Calculated properties

Compound & Symmetry & System & Theory & V/N [Å³ per atom] & experiment \\
\hline
NaNdS$_{2}$ & R$\bar{3}$m & under biaxial strain of -0.5% in the (0001) plane & PBE & 24.3 & - \\
Ga$_{2}$MoO$_{6}$ & P4$_{2}$/mnm & - & CHGNet 0.3.0 (machine-learned potential) & 10.8 & - \\
TiMnGa2 & Cmmm & +2.25% biaxial strain in the (001) plane & PBEsol & 14.4 & - \\
TaNbCo$_{6}$ & P4/mmm & - & PBEsol & 11.5 & - \\
Ag2AuSn & Pmmn & - & PET-OMat-S (machine-learned potential) & 19.5 & - \\
Mn$_{3}$Co$_{3}$AsSbP & P$\bar{6}$ & under an applied pressure of 2.5 GPa & PET-OMat-S (machine-learned potential) & 13.0 & - \\
CSi$_{5}$N$_{8}$ & I$\bar{4}$ & - & PBEsol & 8.9 & - \\
CsCl-type AuTi & - & - & MS2 & 17.1 & volume 17.23 Å³/atom (diffraction) \\